When tin monoxide (SnO) (space group P6$_3$mc, hexagonal) is calculated with rVV10, the calculated smallest direct gap is 0.940 eV. Measurements on SnO (P4/nmm) find a smallest direct gap of 2.27 eV. When Y$_2$AlGaW$_2$O$_{12}$ (space group P$\bar{3}$, trigonal) (at the lattice parameters of Sc$_2$AlGaW$_2$O$_{12}$) is calculated with DD-r²SCANH, the calculated smallest direct gap is 5.682 eV. We ran r²SCANh on MgAg$_2$GeSe$_4$ (space group I$\bar{4}$2m, tetragonal) and found that its calculated smallest direct gap is 1.214 eV. When CuHg2InTe4 (space group Cm) (+2.4% biaxial strain in the (010) plane) is calculated with HSE06, the calculated smallest direct gap is 0.172 eV. We ran r2SCAN on La$_2$GeMoO$_8$ (space group I$\bar{4}$, tetragonal) (+2.4% (001) biaxial strain) and found that its calculated smallest direct gap is 2.958 eV. We ran PBEsol on LuScIn$_2$N$_4$ (space group I4/mmm, tetragonal) (under 8 GPa) and found that its calculated smallest direct gap is 0.520 eV. We ran TASK on Ca$_2$Sn$_3$O$_8$ (space group C2/m, monoclinic) (uniaxial strain ∥ [010]: +2%) and found that its calculated smallest direct gap is 4.577 eV. When ZrTeS4 (space group P2/m) (+3.6% shear strain between [100] and [010]) is calculated with SOGGA11-X, the calculated smallest direct gap is 3.072 eV. We ran HSE06 on cubic zinc selenide (uniaxial strain ∥ [001]: -1.5%) and found that its calculated smallest direct gap is 2.391 eV. In experiments on unstrained ZnSe (zincblende, F-43m), the band gap is 2.82 eV (direct). When ordered Al$_{1.5}$In$_{0.5}$S$_3$ (space group R3, rhombohedral) is calculated with MS1, the calculated smallest direct gap is 2.949 eV. When TlSbTeO$_6$ (space group P312, trigonal) (+2% (0001) biaxial strain) is calculated with HSE06, the calculated smallest direct gap is 2.668 eV. We ran HSE06 on ordered Ga$_{0.25}$Al$_{0.75}$N (space group R$\bar{3}$m, rhombohedral) (-1% (0001) biaxial strain) and found that its calculated smallest direct gap is 5.505 eV. In experiments on Ga0.25Al0.75N (alloy, wurtzite, P63mc), the band gap is 5.25 eV (film, 300 K, deep-UV photoluminescence). We ran HSE06 on R-Nb2O5 (space group C2/m) (+3.6% shear strain between [010] and [001]) and found that its calculated smallest direct gap is 4.417 eV. In experiments on unstrained Nb2O5 (orthorhombic, Pbam), the band gap is 3.5 eV. We ran r2SCAN on strontium indate (SrIn$_2$O$_4$) (space group P2$_1$, monoclinic) and found that its calculated smallest direct gap is 1.958 eV. Experiment gives SrIn2O4 (tunnel structure, Pnma) a band gap of 3.6 eV. We ran B3PW91 on MgHg$_3$SeTe$_3$ (space group R3m, rhombohedral) and found that its calculated smallest direct gap is 0.993 eV. We ran HSE06 on FrKI$_2$ (space group R$\bar{3}$m, rhombohedral) and found that its calculated smallest direct gap is 4.566 eV. We ran QSGW on lithium indium telluride (LiInTe$_2$) (space group P$\bar{3}$m1, trigonal) and found that its calculated smallest direct gap is 1.836 eV. Experiment gives LiInTe2 (chalcopyrite, I-42d) a band gap of 1.46 eV. When RbAgNa2SeS (space group Imm2) (on the lattice of RbKNa2SeS) is calculated with DD-r²SCANH, the calculated smallest direct gap is 2.114 eV. When rock salt magnesium telluride (+0.5% (001) biaxial strain) is calculated with r2SCAN, the calculated smallest direct gap is 2.773 eV. In the lab, unstrained MgTe (zincblende, F-43m) shows a band gap of 3.4 eV (direct, low temperature). When mercury sulfide (HgS) (space group P6$_3$mc, hexagonal) (at the lattice parameters of HgSe) is calculated with CAM-B3LYP, the calculated smallest direct gap is 2.549 eV. Measurements on unstrained HgS (α (cinnabar, hexagonal), P3121) find a band gap of 2.0 eV. We ran HSE06 on Sc2In3Ga3N8 (space group P3m1) and found that its calculated smallest direct gap is 1.619 eV. When KNa$_4$CuO$_2$Se (space group P4/mmm, tetragonal) (uniaxial strain ∥ [001]: -1.5%) is calculated with r2SCAN, the calculated smallest direct gap is 2.056 eV. We ran QSGW on post-perovskite calcium stannate (uniaxial strain ∥ [100]: -2%) and found that its calculated smallest direct gap is 5.906 eV. When cubic thorium dioxide (-2.25% axial strain along [111] at fixed cross-section) is calculated with PBEsol, the calculated smallest direct gap is 4.516 eV. Experiment gives unstrained ThO2 (Fm-3m) a band gap of 5.75 eV. We ran HSE06 on cadmium selenide (CdSe) (space group P4$_2$/mnm, tetragonal) (at the lattice parameters of CdS) and found that its calculated smallest direct gap is 2.027 eV. Measurements on unstrained CdSe (hexagonal, P63mc) find a band gap of 1.7 eV. When ordered Sn$_{0.75}$Si$_{0.25}$O$_2$ (space group P$\bar{4}$m2, tetragonal) (under 2.5 GPa) is calculated with HSE12s, the calculated smallest direct gap is 4.410 eV. When SiSn (space group P-6m2) (+1.6% biaxial strain in the (0001) plane) is calculated with HSE06, the calculated smallest direct gap is 0.461 eV, the ΔE vs. the undeformed cell is 7.050 meV/atom and the average in-plane stress (tensile positive) is 2.438 GPa. When Rb$_2$HgBr$_3$Cl (space group Cm, monoclinic) (at the lattice parameters of K$_2$HgBr$_3$Cl) is calculated with RS-DDH, the calculated smallest direct gap is 4.736 eV. We ran HSE06 on ZnLuNO (space group Pmma, orthorhombic) and found that its calculated smallest direct gap is 2.302 eV. We ran HSE06 on B-tantalum pentoxide (-0.5% (001) biaxial strain) and found that its calculated smallest direct gap is 4.984 eV. As measured, unstrained Ta2O5 (Amm2) has a band gap of 4.0 eV (powder, diffuse reflectance). We ran DD-RSH-CAM on Sc$_6$WO$_{12}$ (space group R$\bar{3}$, rhombohedral) and found that its calculated smallest direct gap is 5.801 eV. We ran HISS on ZnGa$_2$SiO$_6$ (space group P$\bar{3}$m1, trigonal) and found that its calculated smallest direct gap is 3.549 eV.